[r2SCAN] Ca3In12Mg (space group P4/mmm), neutral vacant In site (site 5 of 5), 32-atom cell, from the pure elements: E_form = 0.6 eV
[LDA] LaAuGaAl2 (space group Imm2), (100) surface, 8.6 Å film: DOS within ~0.2 eV of E_F = 0.630 states/eV per atom
[r2SCAN] Al2GaY (space group P4/mmm), neutral vacant Ga site, 32-atom cell: DOS within ~0.4 eV of E_F = 0.354 states/eV per atom
[HISS] (11-20) HIOSr surface (space group P63mc), 6.3 Å film: calculated smallest valence-to-conduction band gap at the same k-point = 5.169 eV
[HSE06] alpha-uranium(VI) oxide (space group P-3m1): calculated largest energy gap near the Fermi level = 3.072 eV, calculated HOMO-LUMO energy gap ΔE_HL = 3.072 eV; vs experiment: UO3 (P-3m1): band gap = 2.26 eV (film, UV-vis spectroscopy)
[PBEsol+DMFT] CrIr3 (space group Pmmn): long-time d-shell moment in the paramagnet (maximum over sites) = 0.372 μ_B, maximum equal-time d-shell moment = 2.058 μ_B, quasiparticle mass enhancement factor m*/m_b = 1.182
[r2SCAN] Ag4Au4Sn (space group Imm2): formation energy = 0.0 eV atom⁻¹
[r2SCAN] KPPb (space group P63mc), C-on-P substitution, 25% C (remark: doubtful): highest spin moment of any atom = 0.669 μ_B
[SevenNet-l3i5 (machine-learned potential)] FeGaAl (space group I4mm): volume per atom = 13 Å³ per atom
[PET-OMAD-S (machine-learned potential)] ZrWO4 (space group I41/amd), neutral Zr-on-W antisite, 24-atom cell, from the pure elements: E_form = -5.8 eV
[PBEsol] (0 0 1) Br4FeTl surface (space group Pnna), 15.2 Å film (remark: not the ground state): highest spin moment of any atom = 3.640 μ_B
[B3PW91] Rb2Se5Si2 (space group C2/c), neutral vacant Se site (site 3 of 6), 36-atom cell: calculated largest energy gap near the Fermi level = 3.829 eV, calculated HOMO-LUMO energy gap ΔE_HL = 3.829 eV
[vdW-DF2] Ag5AuCaLa2 (space group Amm2) (remark: doubtful: it includes the strain energy of another functional's geometry): E_mix (ref. CaLa2Ag6 and CaLa2Au6, both P6/mmm) = -13.20 meV/atom
[rVV10] HfV2SnS8 (space group Pm), sheet, 2 layers: vacuum work function = 6.1 eV
[PBEsol] Mg3Pr (space group Fm-3m): unit-cell parameter a = 7.344 angstrom, calculated density = 3.586 g cm⁻³, ⟨d_NN⟩ = 3.180 angstrom, shortest interatomic distance d_min = 3.180 angstrom; vs experiment: a = 7.37 Å (cubic), density = 3.485 g/cm³ (Fe3Al type, single crystal)
[HSE06] Cs2PdSe2 (space group Immm): calculated VBM–CBM gap = 1.9 eV